Computed values

At the PET-MAD-S 1.6 (machine-learned potential) level, Hf2VCN2 in Immm (+2.4% biaxial strain in the (001) plane) shows an average volume per atom of 11 Å³ per atom.
At the DFT-LDA level, MnBi2Te4 in R-3m (-3% uniaxial strain along [11-20]) shows an average volume per atom of 30 Å³ per atom. In experiments on unstrained MnBi2Te4 (R-3m), the volume is 31.69 Å³/atom (diffraction).
At the DFT (PBEsol) level, LuYNi4Si4 in C2/m, No. 12 (+1.5% isotropic strain within the (001) plane) shows an average volume per atom of 15 Å³ per atom.
According to PET-OMAD-S (machine-learned potential), stannite-type Cu2CdSnTe4 (at 0.5 gigapascals) has an average volume per atom of 29 Å³ per atom.
According to DFT (PBEsol), alpha-quartz SiO2 in P3221 has an average volume per atom of 13 Å³ per atom. As measured, it has a volume of 12.56 Å³/atom (diffraction).
According to MEAM (force field), fcc palladium has an average volume per atom of 15 Å³ per atom. In the lab, it shows a volume of 14.71 Å³/atom (diffraction).
At the r2SCAN meta-GGA level, NaCl-type calcium telluride shows an average volume per atom of 33 Å³ per atom. Experimentally, it has a volume of 31.93 Å³/atom (diffraction).
According to PBE+D3(BJ), CaMg2 in P63/mmc, No. 194 has an average volume per atom of 27 Å³ per atom. Experiment gives CaMg2 (P63/mmc) a volume of 28.62 Å³/atom (diffraction).
At the r2SCAN meta-GGA level, Zr2TiPtSi4 in Pm (-1% biaxial strain in the (100) plane) shows an average volume per atom of 16 Å³ per atom.
According to WC, tantalum arsenide in I41md, No. 109 has an average volume per atom of 17 Å³ per atom.
According to DFT (PBEsol), rhombohedral LaGaO3 in R-3c (-0.75% biaxial strain in the (0001) plane) has an average volume per atom of 12 Å³ per atom. Measurements on unstrained LaGaO3 (R-3c) find a volume of 11.91 Å³/atom (diffraction).
At the GFN1-xTB (tight binding) level, zincblende aluminum arsenide in F-43m, No. 216 shows an average volume per atom of 22 Å³ per atom. Measurements on it find a volume of 22.67 Å³/atom (diffraction).
At the EAM (force field) level, CoPt2Al in P3m1, No. 156 (at 10 gigapascals) shows an average volume per atom of 14 Å³ per atom.
According to GFN1-xTB (tight binding), alpha-gallium nitride (-1.5% isotropic strain within the (0001) plane) has an average volume per atom of 13 Å³ per atom. Experimentally, unstrained GaN (P63mc) has a volume of 11.52 Å³/atom (diffraction).
At the DFT (PBE) level, Hf3NbN4 in C2/m, No. 12 (-1.2% isotropic strain within the (010) plane) shows an average volume per atom of 11 Å³ per atom.
At the DFT (PBE) level, CuPb4Se4S4 in R3m, No. 160 (+2.4% isotropic strain within the (0001) plane) shows an average volume per atom of 28 Å³ per atom.
At the PET-OMat-S (machine-learned potential) level, Pd2InAs in Pmn21, No. 31 shows an average volume per atom of 18 Å³ per atom.
According to DFT (PBE), Y2Re4SiGeC2 in Amm2, No. 38 has an average volume per atom of 16 Å³ per atom.
At the DFT (PBEsol) level, W3MoO12 in I4mm (-0.8% uniaxial strain along [001]) shows an average volume per atom of 14 Å³ per atom.
According to PET-MAD-S 1.6+D3(BJ) (machine-learned potential), InGaAl2Se6 in Cm, No. 8 has an average volume per atom of 27 Å³ per atom.
At the DFT (PBEsol) level, Al2Ga2NP3 in R3m, No. 160 shows an average volume per atom of 18 Å³ per atom.
At the PET-OMat-S (machine-learned potential) level, SnZn3O4 in P3m1, No. 156 (at 2 gigapascals) shows an average volume per atom of 14 Å³ per atom.
According to MACE-MPA-0 (machine-learned potential), TaAl2 in Cmmm, No. 65 has an average volume per atom of 16 Å³ per atom.
At the MACE-MPA-0 (machine-learned potential) level, GeSb2Se2Te2 in R-3m, No. 166 (at 3 gigapascals) shows an average volume per atom of 26 Å³ per atom.
At the AM05 level, perovskite-type Sc3InB shows an average volume per atom of 20 Å³ per atom. Experiment gives it a volume of 18.96 Å³/atom (diffraction).
According to rev-vdW-DF2, MnRuP2 in P21/m, No. 11 (-3% isotropic strain within the (100) plane) has an average volume per atom of 12 Å³ per atom.
At the r2SCAN meta-GGA level, Mg2CdZnTe4 in Pm, No. 6 shows an average volume per atom of 33 Å³ per atom.
At the PET-MAD-S 1.6 (machine-learned potential) level, MgCu2TiO4 in C2/m, No. 12 (+2% isotropic strain within the (100) plane) shows an average volume per atom of 12 Å³ per atom.
At the DFT-LDA level, wurtzite CdS in P63mc (+2.4% biaxial strain in the (11-20) plane) shows an average volume per atom of 24 Å³ per atom. As measured, unstrained CdS (P63mc) has a volume of 25.12 Å³/atom (diffraction).
According to DFT (PBEsol), Ir3Cu5 in Cmm2 has an average volume per atom of 13 Å³ per atom.
At the rSCAN level, Pt7Si4 in P-6m2, No. 187 shows an average volume per atom of 16 Å³ per atom.
At the PET-MAD-S 1.6 (machine-learned potential) level, Cd3MgSe3Te in P3m1, No. 156 (ε_[11-20] = +1.5%, uniaxial) shows an average volume per atom of 30 Å³ per atom.